DFT results

- Sn₂SeS (#6), SL with (m, n) = (1, 1): N12-SX theoretical bandgap 0.69 eV
- cubic CaGeO₃ perovskite (#221): DD-r2SCANH theoretical bandgap 4.10 eV
- rock-salt KBr (Fm-3m): HSE06 theoretical bandgap 5.63 eV [observed: band gap 7.4 eV]
- TaMoCr2C2 (Pm): PBEsol theoretical bandgap 0.00 eV
- Fe₂CoAl₄ (#139): PBEsol+DMFT theoretical bandgap 0.00 eV
- Ba₂Mg₂BiSbH₂ (#99), SL with (m, n) = (1, 1): HSE06 theoretical bandgap 1.25 eV
- MoWN₄ (#187), SL with (m, n) = (2, 2): PBEsol+DMFT theoretical bandgap 1.16 eV
- TaAs (#62): r2SCAN theoretical bandgap 0.00 eV
- LaDyCo₄B₂C₂ (#38), SL with (m, n) = (1, 1): HSE12 (remark: not the ground state) theoretical bandgap 0.00 eV
- Ca2In2S5, sheet: HSE12 (remark: doubtful: the run may have ended in a false, metastable or unconverged electronic or spin state) theoretical bandgap 2.18 eV
- Ti₄IrCu (#123): HISS theoretical bandgap 0.00 eV
- MgTaPt₂ (#123): HSE06 theoretical bandgap 0.00 eV
- NiO₂, 2D form, bilayer, parallel stacking, O over Ni: HISS theoretical bandgap 3.59 eV
- LuTaS₄ (#10): HSE06+D3 theoretical bandgap 0.88 eV
- chalcopyrite MgSiAs₂: MVS theoretical bandgap 1.83 eV [observed: band gap 1.83 eV]
- SbNbO₄ (#36): PBEsol theoretical bandgap 2.07 eV [observed: SbNbO4 (Pna21): band gap 3.1 eV (powder)]